Computed values

When alpha-As2Te3 [C2/m] is calculated with PBE, the cell length a is 15.006 Å, the lattice constant b is 4.070 Å, the c-axis lattice parameter is 10.154 Å and the angle between the a and c axes is 95.67 deg. In experiments on As2Te3 (C2/m), a = 14.4 Å (300 K, on the paper's own axes).
We ran PBEsol on α-Ti₃SiC₂ and found that its cell length a is 3.043 Å and its c-axis lattice parameter is 17.577 Å. As measured, it has a = 3.074, c = 17.68 Å (diffraction).
When CeB6 [Pm-3m] is calculated with HSE06+D3, the cell length a is 4.088 Å. Measurements on it find a = 4.141 Å (cubic hexaboride).
We ran vdW-DF3-opt2 on CsCl-type ScIr and found that its cell length a is 3.204 Å. Experimentally, it has a = 3.205 Å (CsCl type).
When tetragonal LaCuOTe [P4/nmm] is calculated with vdW-DF3-opt2, the cell length a is 4.165 Å and the c-axis lattice parameter is 9.256 Å. In experiments on it, a = 4.181, c = 9.342 Å (Rietveld refinement of powder diffraction).
When alpha-BeH₂ is calculated with r²SCAN+D3, the cell length a is 4.031 Å, the lattice constant b is 8.855 Å and the c-axis lattice parameter is 7.572 Å. Experimentally, it has a = 4.16, b = 9.082, c = 7.707 Å (diffraction, on the paper's own axes).
When L12 PdAu₃ is calculated with vdW-DF2, the cell length a is 4.274 Å.
We ran vdW-DF3-opt2 on rhombohedral In(OH)₃ [R3̄] and found that its cell length a is 11.320 Å and its c-axis lattice parameter is 6.857 Å.